| compound | space group | case | functional | remark | result | measured |
|---|---|---|---|---|---|---|
| Na3NbSe4 | I-43m | neutral Nb-on-Na antisite, 32-atom cell, from the pure elements | r²SCAN | - | E_f 3.03 eV | - |
| AgCu7 | P2/m | - | HISS | - | computed Eg 0.00 eV | - |
| AgGeSeS2 | C2/m | sheet, 2 layers | r²SCAN | - | near-Fermi-level density of states (DOS, window half-width ≈ 0.2 eV) 0.596 states/eV per atom | - |
| Y3Sc4InN8 | P-4m2 | neutral vacancy on the Sc sublattice (V_Sc) (site 1 of 3), periodic cell with 32 atoms | r²SCAN+D3(BJ) | doubtful: the moment doesn't fit the electron count, so bands are partly filled on this k-mesh | net spin magnetic moment per cell 2.744 μ_B; maximum local spin moment 0.328 μ_B | - |
| Sr2MgBi2 | Cmc21 | - | r²SCAN+D3(BJ)-ATM | - | volume 35.3 Å^3/atom | - |
| YNiZn3 | P21/m | (001) surface, 13.0 Å film | HISS | - | near-Fermi-level density of states (DOS, window half-width ≈ 0.2 eV) 0.498 states/eV per atom | - |
| Pt3Cu2Al10 | C2/m | neutral vacancy on the Cu sublattice (V_Cu), periodic cell with 45 atoms | SOGGA | - | near-Fermi-level density of states (DOS, window half-width ≈ 0.4 eV) 0.359 states/eV per atom | - |
| LaPdAgSn2 | P4/nmm | (100) surface, 6.8 Å film | HSE | doubtful: it includes the strain energy of another functional's geometry | surface formation energy 1.05 J/m^2 | - |
| CoGa5 | I4/mcm | Cd substituting for Ga (2-fold site), 1 in 20 | r²SCAN+rVV10+SOC | - | near-Fermi-level density of states (DOS, window half-width ≈ 0.4 eV) 0.405 states/eV per atom | - |
| B2 RuAl | Pm-3m | Mo substituting for Al, 1 in 16 | HSE | - | substitutional energy 0.15 eV | - |
| HfTi2Al2 | - | slab model of the (100) surface, approximately 7 Å thick, indexed in the unit cell of the ordered structure | HSE12s | - | workfunction 3.95 eV | - |
| PbHfO3 | R-3c | - | r²SCAN | - | volume 13.8 Å^3/atom | PbHfO3 (Pbam): volume = 14.10 Å³/atom (100 K, diffraction) |
| In2Ga4As3Sb3 | P31m | (10-10)-oriented surface, thickness t = 12.7 Å | HSE | - | IP 4.99 eV | - |
| K2CdSnS4 | I-42m | (001) surface, 6.7 Å film | optB88-vdW | - | IP 6.25 eV | - |
| Sc4As3Se | Cmmm | neutral vacancy on the Se sublattice (V_Se), periodic cell with 32 atoms | SG4 | - | near-Fermi-level density of states (DOS, window half-width ≈ 0.4 eV) 0.323 states/eV per atom | - |
| Cu4MnTe4 | I-42m | - | GGA-PBEsol | - | heat of formation -0.05 eV atom⁻¹ | - |
| ordered CdS0.6Te0.4 | Imm2 | - | r²SCAN | - | hole effective mass (harmonic mean over directions) 0.455 mₑ | - |
| TlInF3 | C2/m | (0 1 0)-oriented surface, thickness t = 8.7 Å | LDA | doubtful: it includes the strain energy of another functional's geometry | surface formation energy 0.48 J/m^2 | - |
| IrCo2Pt | R-3m | - | SevenNet-0 (machine-learned potential) | - | volume 13.3 Å^3/atom | - |
| Sc3PTe | P21/m | Se substitutional on Te (Se_Te), substitution level 1/6 | GGA-PBEsol | doubtful: it relaxed to a cell whose proportions differ from the given one's by over 8% | near-Fermi-level density of states (DOS, window half-width ≈ 0.4 eV) 0.809 states/eV per atom | - |
| SrPt4B | P6/mmm | - | rMS-RPBEl | - | near-Fermi-level density of states (DOS, window half-width ≈ 0.4 eV) 0.523 states/eV per atom | - |
| ordered Hf0.5Ti0.5Si2 | F222 | (1 1 0)-oriented surface, thickness t = 4.2 Å | GGA-PBEsol | - | near-Fermi-level density of states (DOS, window half-width ≈ 0.2 eV) 0.454 states/eV per atom | - |
| Ba3ScFe2O9 | P-3m1 | neutral vacancy on the Ba sublattice (V_Ba) (site 2 of 2), periodic cell with 30 atoms | r²SCAN+rVV10 | - | near-Fermi-level density of states (DOS, window half-width ≈ 0.4 eV) 0.205 states/eV per atom; electron spin polarization in an energy window around EF -16.08 %; net spin magnetic moment per cell 12.07 μ_B; maximum local spin moment 2.481 μ_B | - |
| V6MnRu | Amm2 | neutral vanadium-on-Mn antisite defect, vs. pure elements, 32 atoms/cell | r²SCAN | - | E_f 0.11 eV | - |